Computed values

When Cu on the Mn site (Cu_Mn) (12-fold site) in Mn2Mg2N (#65) (1/12 substitution) is calculated with DFT-PBE, the a is 6.080 Å, the b is 6.203 Å, the cell parameter along the c axis is 3.742 Å, the average distance from the dopant site to its 12 nearest neighbors is 2.882 Å and the relative change in mean atomic volume is -0.811 %.

We ran DFT-PBEsol on LaBa3As2 (#12) and found that its a is 6.791 Å, its b is 17.44 Å and its cell parameter along the c axis is 4.657 Å.

When AlPO4 (I-4) is calculated with DFT-PBEsol, the a is 5.036 Å and the cell parameter along the c axis is 7.408 Å.

When Pd on the Pt site (Pd_Pt) in potassium tetrachloroplatinate (#123) (1/4 substitution) is calculated with DFT (r2SCAN), the a is 7.045 Å, the cell parameter along the c axis is 4.115 Å, the average distance from the dopant site to its 4 nearest neighbors is 2.320 Å and the relative change in mean atomic volume is 0.045 %.

We ran DFT-PBEsol on Sb on the Te site (Sb_Te) (7-fold site) in MnNa6Te4 (#186) (6.25% Sb-doped) and found that its a is 10.02 Å, its cell parameter along the c axis is 7.476 Å, its mean separation between the doped site and its nearest neighbour (NN) is 2.594 Å and its relative change in mean atomic volume is -0.552 %.

When nickel monosilicide (#59) is calculated with DFT (r2SCAN), the a is 2.990 Å, the b is 3.251 Å and the cell parameter along the c axis is 4.663 Å. When it is measured, a = 3.021 Å (synchrotron powder XRD, on the paper's own axes).

We ran DFT-PBEsol on Al7Cu2Ru5 (#123) and found that its a is 3.018 Å and its cell parameter along the c axis is 20.16 Å.

When Ti4Si3Ge (P2/m) is calculated with DFT-PBEsol, the a is 4.284 Å, the b is 3.614 Å, the cell parameter along the c axis is 7.537 Å and the lattice angle β of the conventional cell is 93.81 deg.

We ran DFT-PBE on Nb3WSi8 (Immm) and found that its a is 4.623 Å, its b is 8.146 Å, its cell parameter along the c axis is 9.250 Å, its mass density is 6.553 g/cm3, its average distance from each atom to its closest neighbor is 2.667 Å and its shortest nearest-neighbor distance is 2.654 Å.

We ran DFT-PBEsol on Hf on the Ti site (Hf_Ti) in ordered Zr0.5Ti0.5H (#47) (1/8 substitution) and found that its a is 3.044 Å, its b is 3.112 Å, its cell parameter along the c axis is 4.793 Å, its average distance from the dopant site to its 4 nearest neighbors is 1.977 Å and its relative change in mean atomic volume is 1.358 %.

When WZrBi2O8 (#5) is calculated with DFT-PBEsol, the a is 7.104 Å, the b is 11.21 Å and the cell parameter along the c axis is 5.124 Å.

When BiSbTe3 (#8) is calculated with PBE+D3(BJ), the a is 15.37 Å, the b is 4.280 Å, the cell parameter along the c axis is 9.678 Å and the lattice angle β of the conventional cell is 94.14 deg.

When NaCl-type lutetium monoselenide is calculated with DFT-PBE, the a is 5.638 Å, the mass density is 9.414 g/cm3, the average distance from each atom to its closest neighbor is 2.819 Å and the average distance d_avg from Se to the 6 nearest atoms is 2.819 Å. As measured, it has a = 5.572 Å (NaCl type, 298 K).

We ran DFT (r2SCAN) on laurite (ruthenium disulfide) and found that its a is 5.630 Å. When it is measured, a = 5.59 Å (pyrite).

When GeSi2 (#74) is calculated with DFT-PBEsol, the a is 3.896 Å, the b is 11.67 Å, the cell parameter along the c axis is 5.499 Å, the mass density is 3.420 g/cm3, the average distance from each atom to its closest neighbor is 2.367 Å and the minimum pair distance r_min (H atoms omitted) is 2.350 Å.

When ordered GaP0.75As0.25 (#115) is calculated with DFT (LDA), the a is 3.855 Å and the cell parameter along the c axis is 10.88 Å.

When Y2ScLaO6 (#146) is calculated with DFT-PBE, the a is 5.798 Å, the cell parameter along the c axis is 15.16 Å, the mass density is 5.166 g/cm3, the average distance from each atom to its closest neighbor is 2.204 Å and the average distance d_avg from Y to the 6 nearest atoms is 2.294 Å.

We ran DFT-PBE on Bi substituting for Si (site 2 of 2) in GeSi5N8 (I-4) (1 in 20) and found that its a is 6.587 Å, its cell parameter along the c axis is 6.690 Å, its average distance from the dopant site to its 4 nearest neighbors is 2.186 Å and its relative change in mean atomic volume is 3.061 %.

We ran DFT (r2SCAN) on Ti on the Ga site (Ti_Ga) in chalcopyrite silver gallium telluride (1/8 substitution) and found that its a is 6.356 Å, its cell parameter along the c axis is 12.21 Å, its average distance from the dopant site to its 4 nearest neighbors is 2.687 Å and its relative change in mean atomic volume is 0.591 %.

When Bi on the Te site (Bi_Te) (next to 1 Mo and 2 W) in ordered W0.75Mo0.25SeTe (#25) (1/8 substitution) is calculated with PBE+D3(BJ), the a is 3.374 Å, the b is 13.45 Å, the cell parameter along the c axis is 5.857 Å, the average distance from the dopant site to its 3 nearest neighbors is 2.865 Å and the relative change in mean atomic volume is 0.262 %.

We ran PBE+D3(BJ) on ordered In0.125Ga0.875Se (#156) and found that its a is 3.808 Å and its cell parameter along the c axis is 32.00 Å.

We ran DFT-PBEsol on Cl on the O site (Cl_O) (next to 1 Mn and 2 Ru) in MnRuO4 (#65) (25% Cl-doped) (remark: doubtful) and found that its a is 6.258 Å, its b is 7.557 Å, its cell parameter along the c axis is 2.939 Å, its average distance from the dopant site to its 3 nearest neighbors is 2.400 Å and its relative change in mean atomic volume is 19.25 %.

When β-Mn2V2O7 (C2/m) is calculated with DFT-PBE, the a is 6.419 Å, the b is 8.762 Å, the cell parameter along the c axis is 5.056 Å, the mass density is 3.870 g/cm3, the average distance from each atom to its closest neighbor is 1.806 Å and the lattice angle β of the conventional cell is 102.3 deg. In the lab, it shows a = 6.71, b = 8.726, c = 4.97 Å (on the paper's own axes) and a density of 3.8 g/cm³ (thortveitite type, X-ray).

We ran DFT-PBE on a 2D sheet of lithium hydroxide and found that its a is 3.571 Å and its thickness excluding van der Waals radii is 3.622 Å.